Simulation summary

Sb2SSeTe [No. 160] was studied in PET-MAD-S 1.6+D3(BJ) (machine-learned potential), where its V/N equals 27.9 A^3/atom.
Within LDA, BaSrTi2O6 [Fm-3m] is found to have a V/N of 11.9 A^3/atom.
InGaO3 [No. 155] (biaxial ε∥ = -2.4%, (0001) plane) was studied in PBE, where its V/N equals 11.3 A^3/atom. Experiment gives unstrained InGaO3 (P63/mmc) a volume of 11.42 Å³/atom (diffraction).
Within rev-vdW-DF2, W [Im-3m] is found to have a V/N of 15.8 A^3/atom. In experiments on it, the volume is 15.85 Å³/atom (diffraction).
Within PBEsol, ordered In0.75Al0.25N [No. 6] (biaxial ε∥ = -0.75%, (100) plane) is found to have a V/N of 13.9 A^3/atom.
Within PBE, WGeSi2O8 [No. 12] (uniaxial strain ε = +1% along [010]) is found to have a V/N of 9.6 A^3/atom.
ordered Sn0.1Si0.4Ge0.5 [No. 160] (biaxial ε∥ = +1%, (0001) plane) was studied in PBEsol, where its V/N equals 22.9 A^3/atom.
Within rigid-ion Morse (force field), MgGeO3 [No. 155] is found to have a V/N of 9.8 A^3/atom. As measured, MgGeO3 (C2/c) has a volume of 10.88 Å³/atom (293 K, diffraction).
ScGaAl2N4 [No. 111] (biaxial ε∥ = -1.6%, (001) plane) was studied in PET-MAD-S 1.6 (machine-learned potential), where its V/N equals 11.5 A^3/atom.
Within PBEsol, CaAl2HfO6 [No. 51] (ordered, space group Pmma, 33% unlike pairs) is found to have a V/N of 9.7 A^3/atom.
SnGe8Si [Cm] (+1.5% biaxial strain in the (001) plane) was studied in SevenNet-0 (machine-learned potential), where its V/N equals 24.8 A^3/atom.
Within LDA, TiO2 [No. 154] is found to have a V/N of 19.2 A^3/atom. Measurements on TiO2 (P42/mnm) find a volume of 10.39 Å³/atom (300 K, diffraction).
Mg2SSe [P-4m2] was studied in r2SCAN+D3(BJ), where its V/N equals 23.9 A^3/atom.
Within PBE, CrMoN2 [P-3m1] (-3% biaxial strain in the (10-10) plane) (remark: doubtful) is found to have a V/N of 8.8 A^3/atom.
Within PBEsol, FeCo2Pt [No. 10] is found to have a V/N of 12.1 A^3/atom.
Within PET-OMat-S (machine-learned potential), Al3O4 [No. 227] is found to have a V/N of 9.9 A^3/atom.
SbBN2 [No. 155] (external pressure of 12 GPa) was studied in LDA, where its V/N equals 12.5 A^3/atom.
Within LDA, LaF3 [No. 176] is found to have a V/N of 15.8 A^3/atom. When LaF3 (P-3c1) is measured, the volume is 13.80 Å³/atom (diffraction).
Within PBEsol, Mn3PtO [No. 115] is found to have a V/N of 11.8 A^3/atom.
ordered Si0.5Ge0.5 [No. 8] (biaxial ε∥ = +0.8%, (010) plane) was studied in r²SCAN, where its V/N equals 21.7 A^3/atom.
Within PBE, TeMoO6 [Cmcm] is found to have a V/N of 13.9 A^3/atom.
Within PBE, Tm3Co2Al6 [Pmmn] is found to have a V/N of 18.1 A^3/atom.
Within r²SCAN, Ni3SnPbS2 [No. 166] (biaxial ε∥ = +2%, (0001) plane) is found to have a V/N of 17.3 A^3/atom.
Within rev-vdW-DF2, HgPNI2 [No. 38] (external pressure of 2 GPa) is found to have a V/N of 27.6 A^3/atom.